Computed values

HSEsol predicts that TiZr2S4Se2 in P-3m1 (remark: doubtful: the step to a band edge, which was taken from another method's bands, may not hold here) has a calculated lowest direct bandgap of 0.661 eV.
r2SCAN+rVV10 gives zinc blende gallium nitride in F-43m (at 1.5 GPa) a calculated lowest direct bandgap of 2.223 eV. Experiment gives GaN (cubic, F-43m) at ambient pressure a band gap of 3.3 eV.
PBE0@PBE gives Ge5SiN8 in R-3m (-0.8% biaxial strain in the (0001) plane) a calculated lowest direct bandgap of 4.130 eV.
PBE0 predicts that rutile TiO2 in P42/mnm (+3% biaxial strain in the (100) plane, other dimensions held) has a calculated lowest direct bandgap of 3.991 eV. In the lab, unstrained TiO2 (rutile, P42/mnm) shows a smallest direct gap of 3.2 eV.
PBE+D3(BJ) predicts that monoclinic ZrPtP2Br2 in Pm (remark: doubtful: the gap is so narrow that the bands may be crossed or inverted) has a calculated lowest direct bandgap of 0.220 eV.
DFT-PBEsol predicts that monoclinic La2YAlO6 in C2/m has a calculated lowest direct bandgap of 4.146 eV.
DFT-HSE06 predicts that Mo4SSe5Te2 in Pm has a calculated lowest direct bandgap of 1.456 eV.
GW (G0W0 from PBE) gives rhombohedral Tl3AsSe3 (thallium arsenic selenide) in R3m (at 3 GPa) a calculated lowest direct bandgap of 0.595 eV. When Tl3AsSe3 (R3m) at ambient pressure is measured, the band gap is 1.3 eV.
HSEsol gives monoclinic Sc2AlGa3N6 in Cm (at 3 GPa) a calculated lowest direct bandgap of 2.961 eV.
HSE06@PBE predicts that orthorhombic BaSrHf2O6 in Amm2 has a calculated lowest direct bandgap of 5.730 eV.
DFT-PBEsol predicts that trigonal InScN2 in P3m1 (at 12 GPa) has a calculated lowest direct bandgap of 0.985 eV.
r2SCAN+D3(BJ) gives trigonal Al2B4N5P in P3m1 a calculated lowest direct bandgap of 0.848 eV.
HSE06@PBE predicts that rhombohedral InGaAl2O6 in R3 (+1.6% uniaxial strain along [0001]) has a calculated lowest direct bandgap of 4.614 eV.
DFT (LDA) gives a sheet of HfZr2S6 (+3% uniaxial strain in its plane, at right angles to a shortest lattice vector, other dimensions held) a calculated lowest direct bandgap of 1.142 eV.
DFT-HSE06 predicts that Sc2O3 in R-3c has a calculated lowest direct bandgap of 6.217 eV. When Sc2O3 (Ia-3) is measured, the band gap is 6.0 eV (approximate).
DFT-r2SCAN gives trigonal Mg2Br3I in P3m1 (+3% uniaxial strain along [11-20], other dimensions held) a calculated lowest direct bandgap of 3.728 eV.
HSE06@PBE predicts that InGaAl2P4 in Cm has a calculated lowest direct bandgap of 2.346 eV.
GW (G0W0 from PBEsol) gives cubic NaBr (sodium bromide) in Pm-3m a calculated lowest direct bandgap of 5.776 eV. When NaBr (Fm-3m) is measured, the band gap is 7.7 eV (single crystal).
r2SCAN+rVV10 predicts that a sheet of Sn3GeTe4 has a calculated lowest direct bandgap of 0.766 eV.
HSE06@PBE gives cubic PbCaHfSnO6 in F-43m a calculated lowest direct bandgap of 4.898 eV.
HSE06@PBE predicts that orthorhombic GeSi2O6 in C222 (+2% biaxial strain in the (100) plane) has a calculated lowest direct bandgap of 6.383 eV.
PBE0 gives trigonal HgZnTe2 in P3m1 (+1.5% uniaxial strain along [0001]) a calculated lowest direct bandgap of 1.388 eV.
r2SCAN+D3(BJ) predicts that monoclinic MgSn5O6 in Cm (at 5 GPa) has a calculated lowest direct bandgap of 0.943 eV.
PBEsol0 predicts that orthorhombic TiZrO4 in Cmmm (on the lattice of HfZrO4) has a calculated lowest direct bandgap of 4.307 eV. When unstrained TiZrO4 (alloy, Pbcn) is measured, the band gap is 3.65 eV (diffuse reflectance at room temperature).
HSEsol predicts that tetragonal Sn2HfZrO6 in P4/mmm has a calculated lowest direct bandgap of 2.623 eV.
HSE06@PBE gives rhombohedral Li2NbSbO6 in R-3 (on the lattice of Li2NbBiO6) a calculated lowest direct bandgap of 4.292 eV.
HSE06@PBE predicts that 3R-molybdenum diselenide (+2% biaxial strain in the (0001) plane, other dimensions held) has a calculated lowest direct bandgap of 1.791 eV. Experimentally, unstrained MoSe2 (2H, P63/mmc) has a smallest direct gap of 1.6 eV.
BLYP predicts that tetragonal Zn2TeS in P-4m2 has a calculated lowest direct bandgap of 0.716 eV.
HSEsol gives monoclinic W4Se5Te3 in Pm a calculated lowest direct bandgap of 1.391 eV.
DFT-PBE gives tetragonal SrPbHf2O6 in P4/mmm a calculated lowest direct bandgap of 3.286 eV.
GW (G0W0 from PBE) gives rhombohedral KO3Br in R3m (+3% shear strain between [0001] and [11-20]) (remark: doubtful: the step to a band edge, which was taken from another method's bands, may not hold here) a calculated lowest direct bandgap of 6.093 eV.
DFT (LDA) gives tetragonal OsGa3 in P42/mnm a calculated lowest direct bandgap of 0.810 eV.